First-principles data

Compound; Space group; System; Functional; Cell volume per atom [Å3/atom]; observed
tetragonal Al₂SbAs; P4/mmm, tetragonal; -; OFR2; 21; -
orthorhombic W₃Mo; Cmmm, orthorhombic; -; r²SCAN+rVV10; 16; -
CsCl-type RuSi; Pm-3m; -1.2% uniaxial strain along [111]; PBEsol; 12; -
tetragonal SnTiGe₂Te₂; P4mm, tetragonal; -; PBEsol; 22; -
rhombohedral CaZrO₃; R3̄c, rhombohedral; -; MACE-MPA-0 (machine-learned potential); 14; CaZrO3 (Pm-3m): volume 12.99 Å³/atom (diffraction)
monoclinic SnCSi₃; Cm, monoclinic; -; PET-OMAD-S (machine-learned potential); 18; -
tetragonal AgPt; P4/mmm, tetragonal; superlattice with 1/1 periodicity; EAM (force field); 15; -
K3Tl2InI6; Cm; -; SevenNet-l3i5 (machine-learned potential); 46; -